DFT results

Calculations on a V_Zr^{0} center in alpha-zirconium monosilicide (Pnma, no. 62) (calculated in a cell of 32 atoms) with DFT-LDA yield a D(E) averaged from about 0.4 eV below to about 0.4 eV above EF of 0.408 states/eV per atom. Calculations on MgCdHgZnS4 (P3, no. 143) with DFT-LDA (remark: doubtful: it includes the strain energy of another functional's geometry) yield a mixing enthalpy with respect to P3m1 MgCd2ZnS4 and P3m1 MgHg2ZnS4 of -0.444 meV per atom. Calculations on the (100) surface of In (I4/mmm) (13.4 Å film) with LDA (VWN)+SOC yield a D(E) averaged from about 0.2 eV below to about 0.2 eV above EF of 0.460 states/eV per atom. Calculations on a V_Sn^{0} center (site 4 of 4) in SnC (tin carbide) (P6_3mc, no. 186) (calculated in a cell of 48 atoms) with HSE06+D3(BJ) yield a calculated highest occupied to lowest unoccupied eigenvalue gap of 0.517 eV and a largest on-site spin moment of 0.612 μB. With DFT (PBEsol), we obtain for a Pt_Pd^{0} center (6-fold site) in Ti3Pt2Pd3Si8 (Pm, no. 6) (calculated in a cell of 32 atoms) a D(E) averaged from about 0.4 eV below to about 0.4 eV above EF of 0.462 states/eV per atom. Calculations on a Ga_Al center in ZnAl2 (Immm, no. 71) (1 of 18 replaced) with PET-MAD-S 1.6 (machine-learned potential) yield a substitution energy E_sub of 0.09 eV. With r2SCAN meta-GGA, we obtain for the (110) surface of Ca2Ti2MnO8 (C2/m) (5.2 Å film) (remark: doubtful: it includes the strain energy of another functional's geometry) an E_surf of 1.04 J/m^2. Calculations on a Pb_Sb center in rhombohedral antimony triiodide (R-3, no. 148) (-0.5% biaxial strain in the (0001) plane, 1/8 doping) with DFT-LDA (remark: doubtful: it includes the strain energy of another functional's geometry) yield a substitution energy E_sub of 0.04 eV. Calculations on MnFe3Co4P4 (Pm, no. 6) with SevenNet-l3i5 (machine-learned potential) yield a modulus of rigidity (Hill average) of 59.23 GPa, a VRH-averaged elastic modulus E of 156.2 GPa, a maximum zone-centre phonon frequency ω_max of the modelled cell of 410.4 1/cm, a mixing enthalpy with respect to Pnma MnCoP and Pnma FeCoP of 13.34 meV per atom, a ν (Hill average) of 0.319 and a polycrystalline longitudinal sound velocity of 5.502 km/s. Calculations on a N_i^{0} center in Sc5InN6 (C2/m, no. 12) (24-atom cell, μi = μi(pure element)) with MACE-MPA-0+D3(BJ) (machine-learned potential) yield a ΔEf of 3.41 eV. Calculations on the ZrTiN2(11-20) surface (P-6m2, no. 187) (t_film = 9.1 Å) with DFT (PBEsol) yield a WF of 3.65 eV. Calculations on the (010) surface of TiSi (Cmmm) (6.3 Å film) with DFT (PBE) yield a D(E) averaged from about 0.2 eV below to about 0.2 eV above EF of 0.748 states/eV per atom. Calculations on the (11-20) surface plane of CoAl (cobalt aluminide) (R-3m, no. 166) (t_film = 5.4 Å) with DFT (PBE) yield a calculated electronic band gap of 0.00 eV. Experiment gives bulk CoAl (Pm-3m) a band gap of 0 eV (metallic, no gap). Calculations on Sc3In2N5 (Immm, no. 71) with DFT-LDA yield a mh* (harmonic average over directions) of 0.437 m_0. Calculations on trigonal Se (P3221) with DFT-LDA yield a mean atomic volume of 23.1 A^3/atom. Experiment gives it a volume of 27.10 Å³/atom (diffraction). Calculations on the (110) surface plane of periclase (magnesium oxide) (t_film = 11.9 Å) with DFT (PBEsol) yield a calculated electronic band gap of 2.16 eV. As measured, bulk MgO (Fm-3m) has a band gap of 7.7 eV (direct, optical). Calculations on the (010) surface of Ca2Ge (Pnma) (7.2 Å film) with DFT-LDA yield an E_vac − E_VBM of 2.71 eV. With DFT (PBE), we obtain for TiNbC2 (R-3m, no. 166) (remark: doubtful: it includes the strain energy of another functional's geometry) a formation enthalpy of -0.78 eV per atom. With PET-OMat-S (machine-learned potential), we obtain for MgPbSSe (R3m, no. 160) a C44 of 35.25 GPa, a ν (Hill average) of 0.276, a polycrystalline longitudinal sound velocity of 3.984 km/s, an aggregate shear-wave velocity VS of 2.218 km/s and a Debye temperature ΘD from the average sound velocity of 255.5 K. With DFT (PBEsol), we obtain for the TiRh(11-20) surface (P-6m2, no. 187) (t_film = 10.0 Å) an E_surf of 1.93 J/m^2. With HSE06@PBE, we obtain for the GaAlN2(11-20) surface (P3m1, no. 156) (t_film = 7.9 Å) an electron affinity χ of 3.28 eV. With r²SCAN+rVV10, we obtain for Ge2SiN4 (Pm, no. 6) a calculated maximum gap around the Fermi energy of 3.316 eV and a calculated highest occupied to lowest unoccupied eigenvalue gap of 3.316 eV. Calculations on HgBrI (P-4m2, no. 115) with PBE+D3(BJ) yield a lattice parameter along the a axis of 4.333 Å and a cell parameter along the c axis of 11.68 Å. Calculations on the (010) surface of Ga2AsN (Cm) (16.0 Å film) with HSE06@PBE yield an electron affinity χ of 3.78 eV.